Calculated properties

Crystal & Space group & System & Method & Result & experiment \\
\hline
RuCo2PdSi8 & Pmmm & - & PBEsol & unit cell dimension a 3.769 angstrom; lattice constant b 5.831 angstrom; unit cell dimension c 7.522 angstrom; crystallographic density D$_{x}$ 5.525 g/cm³; mean NN distance 2.322 angstrom; d$_{min}$(Si–first shell) 2.278 angstrom & - \\
ZnCdO$_{2}$ & P3m1, no. 156 & - & PBEsol & unit cell dimension a 3.378 angstrom; unit cell dimension c 16.85 angstrom; crystallographic density D$_{x}$ 6.277 g/cm³; mean NN distance 2.045 angstrom; d$_{min}$(Zn–first shell) 1.940 angstrom; first-shell Zn bond distance (max.) 2.029 angstrom & - \\
Zr$_{2}$SrBaO$_{6}$ & P4/mmm, no. 123 & - & PBE & unit cell dimension a 4.205 angstrom; unit cell dimension c 8.410 angstrom; crystallographic density D$_{x}$ 5.621 g/cm³; mean NN distance 2.267 angstrom; d$_{min}$(Zr–first shell) 2.073 angstrom; first-shell Zr bond distance (max.) 2.132 angstrom & - \\
PtSrSb & P$\bar{6}$m2, no. 187 & +0.75% equibiaxial strain in (0001) & PBEsol & unit cell dimension a 4.545 angstrom; unit cell dimension c 4.395 angstrom; crystallographic density D$_{x}$ 8.543 g/cm³; mean NN distance 2.890 angstrom; d$_{min}$(Pt–first shell) 2.624 angstrom; first-shell Pt bond distance (max.) 2.624 angstrom & unstrained PtSrSb (ordered AlB2 type, P-6m2): a = 4.504, c = 4.507 Å \\
simple cubic tin & - & - & PBEsol & unit cell dimension a 3.027 angstrom; crystallographic density D$_{x}$ 7.111 g/cm³; mean NN distance 3.027 angstrom; d$_{min}$(Sn–first shell) 3.027 angstrom; first-shell Sn bond distance (max.) 3.027 angstrom & Sn (white (β), I41/amd): density = 7.28 g/cm³ (298 K) \\
AgRh$_{2}$Mn$_{7}$O$_{12}$ & C2, no. 5 & - & PBE+U & unit cell dimension a 10.62 angstrom; lattice constant b 9.132 angstrom; unit cell dimension c 5.520 angstrom; conventional-cell β 100.2 deg & - \\
TlCl & Fm-3m & - & PBE & unit cell dimension a 6.521 angstrom; crystallographic density D$_{x}$ 5.745 g/cm³; mean NN distance 3.261 angstrom; shortest interatomic distance involving Tl 3.261 angstrom & density = 6.37 g/cm³ (NaCl structure); TlCl (Fm-3m): a = 6.3 Å (film) \\
Ta$_{5}$N$_{6}$ & P6$_{3}$/mcm, no. 193 & - & PBE & unit cell dimension a 5.218 angstrom; unit cell dimension c 10.45 angstrom; crystallographic density D$_{x}$ 13.33 g/cm³; mean NN distance 2.155 angstrom & a = 5.16, c = 10.27 Å (hexagonal, X-ray and neutron diffraction) \\
WTa$_{3}$C$_{4}$ & C2/m, no. 12 & -1.5% equibiaxial strain in (001) & PBE & unit cell dimension a 10.27 angstrom; lattice constant b 3.097 angstrom; unit cell dimension c 5.521 angstrom; crystallographic density D$_{x}$ 14.89 g/cm³; mean NN distance 2.192 angstrom; d$_{min}$(C–first shell) 2.190 angstrom & - \\
HoNi9Si4 & I4/mcm & - & PBE & unit cell dimension a 7.765 angstrom; unit cell dimension c 11.38 angstrom & - \\
thallium bismuth selenide & R$\bar{3}$m, no. 166 & P = 1.5 GPa & r²SCAN & unit cell dimension a 4.236 angstrom; unit cell dimension c 22.49 angstrom; crystallographic density D$_{x}$ 8.141 g/cm³; mean NN distance 3.018 angstrom; d$_{min}$(Se–first shell) 2.950 angstrom; first-shell Se bond distance (max.) 3.224 angstrom & TlBiSe2 (rhombohedral, R-3m) at ambient pressure: a = 4.24, c = 22.33 Å \\
Al$_{3}$VO$_{6}$ & R3, no. 146 & - & PBE & unit cell dimension a 4.888 angstrom; unit cell dimension c 13.30 angstrom; crystallographic density D$_{x}$ 4.125 g/cm³; mean NN distance 1.888 angstrom & - \\
SnAgCa$_{2}$ & Amm2, no. 38 & [001] axis strained uniaxially by -1.6% & PBEsol & unit cell dimension a 4.837 angstrom; lattice constant b 3.818 angstrom; unit cell dimension c 11.60 angstrom; crystallographic density D$_{x}$ 4.755 g/cm³; mean NN distance 3.069 angstrom; d$_{min}$(Sn–first shell) 2.942 angstrom & - \\
NbTaCN & Pm, no. 6 & [100] axis strained uniaxially by -3% & r²SCAN & unit cell dimension a 5.535 angstrom; lattice constant b 3.297 angstrom; unit cell dimension c 5.905 angstrom; crystallographic density D$_{x}$ 9.244 g/cm³; mean NN distance 2.036 angstrom; d$_{min}$(N–first shell) 2.026 angstrom & - \\
dhcp aluminum & - & P = 3 GPa & r²SCAN & unit cell dimension a 2.797 angstrom; unit cell dimension c 9.111 angstrom; crystallographic density D$_{x}$ 2.902 g/cm³; mean NN distance 2.792 angstrom; d$_{min}$(Al–first shell) 2.792 angstrom; first-shell Al bond distance (max.) 2.797 angstrom & Al (cubic, Fm-3m) at ambient pressure: density = 2.7 g/cm³ (293 K) \\
Zn$_{7}$MgTe$_{8}$ & Pm, no. 6 & [100] axis strained uniaxially by +2.4% & PBEsol & unit cell dimension a 7.651 angstrom; lattice constant b 4.272 angstrom; unit cell dimension c 14.14 angstrom; crystallographic density D$_{x}$ 5.398 g/cm³; mean NN distance 2.641 angstrom; d$_{min}$(Mg–first shell) 2.736 angstrom & - \\